DFT results

| Crystal | Space group | System | Method | Lowest optical phonon at the zone centre (negative if imaginary) [cm⁻¹] | Mean electronic relative permittivity | Long-wavelength refractive index (mean over directions) | Birefringence (extraordinary less ordinary index) | experimental value |
|---|---|---|---|---|---|---|---|---|
| w-BN | P63mc | at 4 GPa | DFT-PBE | 475.4 | 4.545 | 2.132 | 0.037 | BN (cubic, F-43m) at ambient pressure: electronic permittivity 4.5 (300 K); BN (hexagonal layered (hBN), P63/mmc) at ambient pressure: size of the birefringence 0.9 (single crystal, at 250 nm, optically negative, imaging spectroscopic ellipsometry); BN (phase not stated) at ambient pressure: refractive index 2.117 (at 589 nm, 4-coordinate polymorph) |